DFT results

Q: What does PBEsol give for a slab model of the (11-20) surface of NbSiC2 (thickness ≈ 8 Å)?
A: The calculated band gap is 0.00 eV.

Q: What does LDA give for the monoclinic lithium sulphate(001) surface (8.0-Å-thick slab)?
A: The calculated band gap is 5.68 eV.

Task: estimate the HSE06@PBE result for the B1 magnesium selenide(110) surface (3.9-Å-thick slab).
Answer: calculated band gap 2.61 eV
Measurements on bulk MgSe (zinc blende, F-43m) find a band gap of 4.05 eV (300 K).

Q: What does HSE06@PBE give for a nanosheet of SnZnSe2 [R3m, rhombohedral] (2-layer-thick film)?
A: The calculated band gap is 1.29 eV.

Task: estimate the mBJ result for ZnInAlO4 [Imma, orthorhombic].
Answer: calculated band gap 4.07 eV

Q: What does LDA give for the Hf3CoPd2Ge3(010) surface [Amm2, orthorhombic] (17.7-Å-thick slab)?
A: The calculated band gap is 0.00 eV.

Task: estimate the LDA result for ordered Zr0.5Hf0.5O2 [I4_1/a, tetragonal].
Answer: calculated band gap 4.26 eV

Task: estimate the HSE06@PBE result for Mg2SnSiN4 [I-4].
Answer: calculated band gap 3.22 eV

Q: What does HSE06@PBE give for the InY2AlN4(11-20) surface [P3m1, trigonal] (5.4-Å-thick slab)?
A: The calculated band gap is 1.91 eV.

Q: What does HSE06 give for zinc-blende Si0.5Ge0.5?
A: The calculated band gap is 1.16 eV.
As measured, Si0.5Ge0.5 (alloy, amorphous) has an optical gap of 1.45 eV (film, hydrogenated a-Si,Ge:H, about 50 at.% Ge, glow discharge, Tauc plot).

Task: estimate the r2SCAN+rVV10 result for Hf2ZrTi2N5 [Imm2, orthorhombic].
Answer: calculated band gap 0.00 eV

Task: estimate the RPBE result for the (11-20) surface of GaBAs2 [R3m] (3.7 Å film).
Answer: calculated band gap 1.41 eV

Task: estimate the HSE06@PBE result for the (100) surface of orthorhombic ZnSb [Pbca] (9.4 Å film).
Answer: calculated band gap 1.30 eV
Experimentally, bulk ZnSb (orthorhombic, Pbca) has a band gap of 0.56 eV (0 K).

Q: What does PBE give for a sheet of HfZrS2Se2?
A: The calculated band gap is 0.44 eV.

Q: What does optB88-vdW give for a nanosheet of platinum(IV) sulfide?
A: The calculated band gap is 1.81 eV.

Q: What does PBE give for ordered TaW0.5Mo1.5 [Amm2, orthorhombic]?
A: The calculated band gap is 0.00 eV.

Task: estimate the PBE result for sodium trisulfide [Cmc2_1, orthorhombic].
Answer: calculated band gap 1.21 eV

Q: What does HSE06@PBE give for a nanosheet of ordered InSe0.5S0.5 [P2_1/m, monoclinic] (1-layer-thick film)?
A: The calculated band gap is 2.59 eV.

Q: What does HSE06 give for a nanosheet of GeSb2Se4 [R3m, rhombohedral] (1-layer-thick film)?
A: The calculated band gap is 0.30 eV.

Q: What does HSE06@PBE give for the CaZn2As2(11-20) surface [P-3m1, trigonal] (8.4-Å-thick slab)?
A: The calculated band gap is 1.54 eV.

Q: What does PBE0@PBE give for the M'-yttrium tantalate(010) surface (16.3-Å-thick slab)?
A: The calculated band gap is 6.75 eV.
When YTaO4 (P2/c) is measured, the optical gap is 5.1 eV (at an unstated temperature, from absorption and luminescence, on a powder).

Q: What does r2SCAN0 give for the scandium aluminate(11-20) surface [R3c, rhombohedral] (7.7-Å-thick slab)?
A: The calculated band gap is 6.47 eV.

Q: What does PW91+U give for the ordered Cd0.5Zn0.5S(11-20) surface [R3m, rhombohedral] (8.0-Å-thick slab)?
A: The calculated band gap is 2.12 eV.

Task: estimate the GFN1-xTB (tight binding) result for GeSi3 [P2/m] (remark: doubtful: the gap is so narrow that the bands may be crossed or inverted).
Answer: calculated band gap 0.05 eV

Task: estimate the HSE06+D4 result for the CuInPI(11-20) surface [R3m, rhombohedral] (14.5-Å-thick slab).
Answer: calculated band gap 1.81 eV

Q: What does PBEsol give for gadolinium aluminate [C2/m, monoclinic]?
A: The calculated band gap is 2.98 eV.
When GdAlO3 (Pnma) is measured, the optical gap is 7.08 eV (host exciton energy).

Task: estimate the PBEsol result for the SnSi2Ge3(010) surface [Imm2, orthorhombic] (H-terminated 18.2 Å slab).
Answer: calculated band gap 0.43 eV

Q: What does r2SCAN give for Au6AsPS6 [R3, rhombohedral]?
A: The calculated band gap is 1.69 eV.

Q: What does HSE06@PBE give for Ga2Al2P3N [Fmm2]?
A: The calculated band gap is 1.88 eV.

Task: estimate the PBE+D3(BJ) result for the ordered Ge0.5Si0.5O2(010) surface [Cmmm, orthorhombic] (9.2-Å-thick slab).
Answer: calculated band gap 1.92 eV

Q: What does LDA give for Ta2NbV3N6 [P31m, trigonal]?
A: The calculated band gap is 0.00 eV.

Q: What does HSE06@PBE give for the α-RbC2N3(100) surface (8.6-Å-thick slab)?
A: The calculated band gap is 5.66 eV.